First-principles data

At the GGA-PBEsol level, AsIn4PSb2 in #160 (remark: doubtful) shows a density of states within about 0.4 eV of the Fermi energy of 0.068 states/eV per atom.
According to r2SCAN+D3(BJ), MoNbSSe3 in #156 (remark: doubtful) has a density of states within about 0.4 eV of the Fermi energy of 0.392 states/eV per atom.
At the r²SCAN level, a V_{Al}× center (site 1 of 2) in Al6LaY in #187 (supercell of 48 atoms) shows a density of states within about 0.4 eV of the Fermi energy of 0.355 states/eV per atom.
According to GGA-PBE, a Si_{Ge}× center (3-fold site) in C3Ge2Si3Sn2 in #156 (supercell of 30 atoms) has a density of states within about 0.4 eV of the Fermi energy of 0.069 states/eV per atom.
At the optB86b-vdW level, a Ta_{Zr} center in V2Zr in #141 (biaxial ε_∥ = +2.4% on (001), 12.5% Ta) shows a density of states within about 0.4 eV of the Fermi energy of 1.686 states/eV per atom.
At the GGA-PBEsol level, a N_{i}× center in C2TaTi in #166 (supercell of 28 atoms) shows a density of states within about 0.4 eV of the Fermi energy of 0.267 states/eV per atom.
In the lab, Ir (Fm-3m) shows a product of resistivity and mean free path of 3.8 10⁻¹⁶ Ω m² (film, 295 K, by Fuchs' model, Fuchs-Sondheimer fit of resistivity against thickness). According to r²SCAN, fcc Ir in Fm-3m has a density of states within about 0.4 eV of the Fermi energy of 0.949 states/eV per atom, a ħω_p (directional average) of 10.55 eV and a product of resistivity and electron mean free path, averaged over directions of 3.768 10⁻¹⁶ Ω m².
At the GGA-PBE level, the (10-10) surface of WN in P63/mmc (4.9 Å film) shows a density of states within about 0.4 eV of the Fermi energy of 0.460 states/eV per atom.